- PbTaSe2 (P-6m2): BLYP formation energy from the elements -0.6 eV per atom
- KF (Fm-3m): HSE06 formation energy from the elements -2.8 eV per atom [observed: formation enthalpy -568.7 kJ/mol (298 K, thermochemical table)]
- C15 SmRh2: BEEF-vdW formation energy from the elements -0.7 eV per atom [observed: formation enthalpy -197 kJ/mol (by direct synthesis calorimetry)]
- Na3VB6O13 (P2_12_12_1, #19): r2SCAN+D3 atomic volume 10 A^3/atom [observed: volume 10.77 Å³/atom (273 K, diffraction)]
- GdRh2Si2 (I4/mmm, #139): B3LYP Debye temperature 434 K
- MnGeAs2 (I-42d): r2SCAN0 spin magnetic moment μ_S on the manganese atom 4.40 μB
- wurtzite-stannite Cu2CdGeS4 (Pmn2_1, #31): LDA atomic volume 19 A^3/atom [observed: volume 19.85 Å³/atom (diffraction)]
- jalpaite (Ag3CuS2): r2SCAN atomic volume 18 A^3/atom [observed: volume 18.41 Å³/atom (diffraction)]
- Heusler Ni2VGa: LDA spin magnetic moment μ_S on the nickel atom 0.00 μB, spin magnetic moment μ_S on the vanadium atom 0.00 μB
- half-Heusler MnNiSb (F-43m): r2SCAN net magnetic moment μ 1.4 μB/atom [observed: saturation moment per atom 1.3 μB (half-Heusler, approximate value)]
- CeTe3 (Cmcm): SCAN atomic volume 32 A^3/atom [observed: CeTe3 (Ama2): volume 31.13 Å³/atom (diffraction)]
- LaCuOTe (P4/nmm, #129): r2SCAN+D4 calculated smallest direct band-gap energy E_g,dir 1.47 eV [observed: band gap 2.31 eV (P4/nmm, 298 K, bulk)]